Computed values

Within r2SCANh, Ba3In2O6 in I4/mmm is found to have a theoretical E_gap of 2.0 eV. When it is measured, the band gap is 2.8 eV (tetragonal, powder). V4GaPb in P4/mmm (on the lattice of V4GaGe) was studied in PBEsol, where its theoretical E_gap equals 0.0 eV. Within HSE06, Ba2ZrSnO6 in P4/mmm is found to have a theoretical E_gap of 5.1 eV. Measurements on BaZr0.5Sn0.5O3 (alloy, Pm-3m) find a band gap of 4.2 eV (UV-vis diffuse reflectance at room temperature). Within HSE06+D3(BJ), C3H5AuClN in P2_1/m (at 0.5 GPa) is found to have a theoretical E_gap of 4.5 eV.